DFT results

compound	space group	system	theory	result	measured
LaLi₃	No. 221	-	DFT-PBEsol	density 2.530 g/cm^3; nearest-neighbor distance averaged over all atoms 3.334 Å; cell parameter a 4.715 Å; average distance from La to its 12 nearest neighbors 3.334 Å; average distance from Li to its 12 nearest neighbors 3.334 Å	-
Be₄STe₃	No. 215	-	DFT-PBEsol	density 4.694 g/cm^3; nearest-neighbor distance averaged over all atoms 2.263 Å; cell parameter a 5.423 Å; average distance from Te to its 4 nearest neighbors 2.412 Å; average distance from S to its 4 nearest neighbors 2.174 Å	-
BaLi₅	No. 191	-	DFT-PBEsol	density 1.694 g/cm^3; nearest-neighbor distance averaged over all atoms 3.144 Å; cell parameter a 6.323 Å; c-axis lattice parameter 4.870 Å; average distance from the Li site to its first coordination shell 3.082 Å	-
AuCu₆Pt	No. 225	-	DFT-PBEsol	density 12.78 g/cm^3; nearest-neighbor distance averaged over all atoms 2.609 Å; cell parameter a 7.379 Å; average distance from Au to its 12 nearest neighbors 2.609 Å; average distance from Pt to its 12 nearest neighbors 2.609 Å	-
Hf₃Ti	No. 221	-	DFT-PBEsol	density 11.95 g/cm^3; nearest-neighbor distance averaged over all atoms 3.060 Å; cell parameter a 4.327 Å; average distance from Hf to its 12 nearest neighbors 3.060 Å; average distance from Ti to its 12 nearest neighbors 3.060 Å	-
NaCl-type sodium bromide	-	-1% equibiaxial strain in (110)	DFT (r2SCAN)	density 3.319 g/cm^3; nearest-neighbor distance averaged over all atoms 2.936 Å; d_min(Br–first shell) 2.936 Å; longest center-to-vertex distance in the Br coordination polyhedron 2.961 Å; strain along the (110) plane normal 0.648 %	unstrained NaBr (NaCl structure, Fm-3m): density 3.2 g/cm³
zinc-blende ZnS	F-43m	-3% biaxial strain in the (001) plane	DFT-PBEsol	density 4.334 g/cm^3; nearest-neighbor distance averaged over all atoms 2.300 Å; d_min(Zn–first shell) 2.300 Å; longest center-to-vertex distance in the Zn coordination polyhedron 2.300 Å	unstrained ZnS (sphalerite, F-43m): density 4 g/cm³ (specific gravity)
C₂InSc₆Sn	No. 225	-	DFT-PBEsol	density 4.825 g/cm^3; nearest-neighbor distance averaged over all atoms 2.433 Å; cell parameter a 8.987 Å; average distance from In to its 12 nearest neighbors 3.178 Å; average distance from Sn to its 12 nearest neighbors 3.178 Å	-
rock-salt scandium monophosphide	No. 225	-	DFT-PBEsol	density 3.485 g/cm^3; nearest-neighbor distance averaged over all atoms 2.625 Å; cell parameter a 5.250 Å; P-site bond length averaged over the 6 nearest neighbours 2.625 Å	density 3.28 g/cm³ (X-ray), a = 5.313 Å (NaCl type, powder)
ClI₃Li₄	No. 221	-	DFT-PBEsol	density 3.878 g/cm^3; nearest-neighbor distance averaged over all atoms 2.875 Å; cell parameter a 5.750 Å; average distance from Cl to its 6 nearest neighbors 2.875 Å; average distance from I to its 6 nearest neighbors 2.875 Å	-
GaInN₂	No. 166	-	DFT-PBEsol	density 8.031 g/cm^3; nearest-neighbor distance averaged over all atoms 2.189 Å; cell parameter a 3.138 Å; c-axis lattice parameter 15.46 Å; In-site bond length averaged over the 6 nearest neighbours 2.298 Å	-
LuPd₂Sb	No. 225	-	DFT-PBEsol	density 11.52 g/cm^3; nearest-neighbor distance averaged over all atoms 2.879 Å; cell parameter a 6.648 Å; Sb-site bond length averaged over the 8 nearest neighbours 2.879 Å	a = 6.626 Å (polycrystal, powder X-ray diffraction)